DFT results

- η-AuSn4 (Ccce), +1.6% uniaxial strain along [001]: r2SCAN+SOC cell volume per atom 25.6 Å³ per atom; vs lab value: unstrained AuSn4 (Aea2): volume 24.84 Å³/atom (diffraction)
- β-MoGe2 (I4/mmm), +1.6% uniaxial strain along [001], other dimensions held: SevenNet-0 (machine-learned potential) softest optical mode frequency at q = 0 (negative if unstable) 18.16 cm-1
- TiAuIn2 (P4/mmm): PBEsol elastic stiffness coefficient c13 87.37 GPa, elastic stiffness coefficient c33 164.3 GPa, elastic stiffness coefficient c44 53.83 GPa, Drude ħω_p (rms average over x, y and z) 4.072 eV, intraband plasma energy for polarisation parallel to the basal plane 3.895 eV, c-axis Drude plasma frequency 4.404 eV
- MoV2S6 (R-3): optB88-vdW calculated band gap 0.00 eV
- GaAl3N4 (C2/m): PBEsol (remark: without LO-TO splitting) top zone-centre optical mode 717 cm-1
- Pb6CdSe7 (I4/mmm), (110) biaxial strain, ε = +0.5%: HSE06 out-of-plane strain normal to (110) -0.088 %
- HfMoS3Te (P3m1), ε_biax = +1.6% in the (0001) plane, all other strains zero: rVV10 softest optical mode frequency at q = 0 (negative if unstable) 21.06 cm-1
- WMoPt2 (I4/mmm): HSE06 calculated band gap 0.00 eV
- InAl3N4 (Amm2), -1.6% uniaxial strain along [100]: PBEsol strain energy 2.489 meV per atom, uniaxial tensile stress (negative in compression) -4.269 GPa
- Ir2RhAl3 (Cmmm): PET-OMat-S (machine-learned potential) modulus of rigidity (Hill average) 99.20 GPa, Hill Young's modulus E_H 257.9 GPa, Poisson's ratio (Voigt–Reuss–Hill average) 0.300, v_L (polycrystal) 5.485 km s⁻¹, polycrystalline transverse sound velocity 2.933 km s⁻¹, Debye temperature (elastic) 408.2 K
- MoPt (P4/nmm): r2SCAN cell volume per atom 15.4 Å³ per atom
- Ta2SiC (Immm): r2SCAN density of states within about 0.2 eV of the Fermi energy 0.249 states/eV per atom, Fermi velocity averaged over the Fermi surface 5.689 10⁵ m/s